Computed values

DFT (LDA) run on Mo3Pt in Pm-3m finished: volume = 14.8 Å³ per atom [lab value: Mo3Pt (Pm-3n): volume = 15.50 Å³/atom (diffraction)]
MACE-MPA-0 (machine-learned potential) run on cubic antiperovskite Ca3NAs finished: volume = 21.6 Å³ per atom [lab value: Ca3NAs (Pnma): volume = 21.54 Å³/atom (diffraction)]
DFT (r2SCAN) run on rutile VO2 in P4_2/mnm, +1% equibiaxial strain in (001) (remark: doubtful) finished: volume = 9.8 Å³ per atom [lab value: unstrained VO2 (P42/mnm): volume = 9.77 Å³/atom (diffraction)]
DFT (r2SCAN) run on IrPt in Pm-3m finished: volume = 15.1 Å³ per atom
PW91 run on TlBiSe2 in R-3m finished: volume = 31.1 Å³ per atom
DFT (r2SCAN) run on ScInO3 in R32, +1% equibiaxial strain in (0001) finished: volume = 12.5 Å³ per atom
BLYP run on Ta in Im-3m, +2.4% uniaxial deformation along [110] finished: volume = 18.9 Å³ per atom [lab value: unstrained Ta (Im-3m): volume = 18.06 Å³/atom (diffraction)]
MACE-MPA-0 (machine-learned potential) run on ordered Sn0.5Ge0.5Te2 in Cmmm (remark: doubtful: it relaxed to a cell whose proportions differ from the given one's by over 8%) finished: volume = 33.5 Å³ per atom